1. LiSr2Zn in Amm2: derived from r2SCAN, and from the RPA on the lowest face (on RPBE's orbitals, with r2SCAN's relaxation) Rice–Thomson ratio μb/γ (b = atomic spacing, γ = RPA surface energy) 6.05
2. In2Ga4O9 in P-3c1: G0W0 with spin-orbit coupling calculated band gap 4.16 eV
3. Hg3TeSe2 in Cc, (010) surface plane: r2SCAN+rVV10 specific surface energy 0.26 J/m^2
4. Hg3BeSe4 in I-42m: r2SCAN+rVV10 shear modulus μ 19 GPa, elastic modulus (E) 50 GPa
5. Fe4AlGe in P3m1, (11-20) surface plane, slab: large: RPBE DFT-RPBE adsorption energy E_ads of O -0.666 eV
6. C15 ZrFe2, (331) surface plane: DFT (r2SCAN) work function 3.60 eV
7. ordered Ge0.3125Si0.6875 in P1, point defect Mg_{i}: DFT (r2SCAN) relaxation volume Ω_rel of an interstitial magnesium atom 10.3 Å^3, M_tot(host cell + one Mg atom) − M_tot(host cell) 0.00 Bohr magnetons
8. TmAlSi in Cmcm: DFT (r2SCAN) formation energy -0.66 eV per atom
9. RaCa7Zr12O32 in Cm: DFT (r2SCAN) net magnetization 0.00 μB/atom
10. BaSrLaBiO6 in P-1: DFT (r2SCAN) energy of the self-trapped hole level above the valence band maximum 1.70 eV, self-trapping energy E_ST of a hole 0.58 eV
11. Ca2Cd3Se5 in I-4m2: r2SCAN+rVV10 formation energy -1.21 eV per atom
12. TbCu2Al3 in P6/mmm: DFT (r2SCAN) ρ_calc 6.18 g/cm3, signed distance to the hull of all other phases (positive above) -16 meV atom⁻¹, density of states at the Fermi level 0.25 per eV per atom
13. zinc-blende beryllium selenide in F-43m: r2SCAN+rVV10 ρ_calc 4.28 g/cm3, E_coh per atom 4.24 eV per atom [expt.: density 4.32 g/cm³ (zincblende, calculated (X-ray) density), cohesive energy 725 kJ/mol (heats of formation)]
14. ScCr(BO3)2 in R-3: r2SCAN+U shear modulus μ 101 GPa, elastic modulus (E) 257 GPa
15. Ta5Sn in Cmmm: DFT (r2SCAN) cell volume per atom 18.4 Å3/atom
16. CdGaAsS in R3m: r2SCAN+rVV10 cell volume per atom 23.6 Å3/atom
17. BaBiBS4 in C2/m, (201) surface plane: DFT (r2SCAN) specific surface energy 0.20 J/m^2
18. Al4GeC4 in P63mc: G₀W₀@r2SCAN calculated G0W0 band gap 1.80 eV
19. alpha-dibismuth trimolybdenum dodecaoxide: DFT (r2SCAN) cell volume per atom 14.1 Å3/atom [expt.: volume 13.99 Å³/atom (diffraction)]
20. WPt2 in Immm, neutral point defect V_{Pt}: the RPA on a vacancy (on r2SCAN's orbitals, as a correction to PBEsol) formation energy of a neutral Pt vacancy including the random phase approximation correction 2.63 eV
21. cesium silver bismuth chloride double perovskite in Fm-3m: r2SCAN+rVV10 formation energy -1.65 eV per atom
22. Zr8C3N2 in C2/m, point defect P_{i}: DFT (r2SCAN) binding energy of an extra phosphorus atom to the host lattice 2.19 eV, relaxation volume Ω_rel of an interstitial phosphorus atom 13.3 Å^3, M_tot(host cell + one P atom) − M_tot(host cell) 0.00 Bohr magnetons
23. BiHgO3 in R3, (0001) surface plane: band alignment in G0W0 (on r2SCAN's bands) (remark: about 0.9 eV less on a face of like energy) G0W0 ionization potential 6.60 eV, electron affinity χ of the lowest-energy surface from G_0W_0 4.99 eV
24. CCTO (calcium copper titanate), double counting: following, kelvin: 600: r2SCAN+DMFT at 600 K, paramagnetic maximum persistent local moment μ_loc (one Cartesian component, paramagnetic DMFT) 0.81 Bohr magnetons, maximum instantaneous local moment along a single axis (DMFT) 0.92 Bohr magnetons
25. high-temperature trivanadium pentoxide: DFT (r2SCAN) max. atomic moment 1.42 Bohr magnetons, μ_0M_s 0.72 T, magnitude of the spin polarisation of the Fermi-level density of states 100 %, ferromagnetic stabilization energy relative to the lowest competing magnetic order 50 meV per magnetic atom [expt.: V3O5 (P2/c): ordered moment 1.05 μB (for V, 1.5 K, neutron powder diffraction)]
26. PrZrO2N in P21/c: HSE06 with spin-orbit coupling where it matters, over all directions (remark: without spin-orbit coupling) CBM effective mass 0.73 m_0
27. Cu2Ga2Te3S in C2: DFT (r2SCAN) bulk modulus B_0 60 GPa
28. Pd5B2 in C2/c, (100) surface plane: DFT (r2SCAN) specific surface energy 1.57 J/m^2
29. cassiterite (tin dioxide), point defect O_{i}: the study of a defect (r2SCAN, against HSE06's band edges) defect formation energy for a midgap Fermi level, minimized over the allowed atomic chemical potentials 3.72 eV, formation energy of the interstitial with the Fermi level at midgap, referenced to the pure element 2.62 eV
30. CaGaP in Pnma, (011) surface plane: r2SCAN+rVV10 specific surface energy 0.96 J/m^2
31. LaBN2 in P-1: G₀W₀@r2SCAN (with r2SCAN's spin-orbit coupling added) calculated smallest direct gap from G0W0 with spin-orbit coupling 3.83 eV, calculated energy difference between the lowest direct and fundamental quasiparticle gaps (G₀W₀ including spin–orbit coupling) 0.22 eV
32. Al2SnO5 in Cmcm, point defect O_{i}: r2SCAN, against HSE06's band edges donor level below the CBM 3.52 eV, acceptor ionisation energy (E_A − E_V) 2.57 eV, deepest defect level measured from the nearest band edge 2.53 eV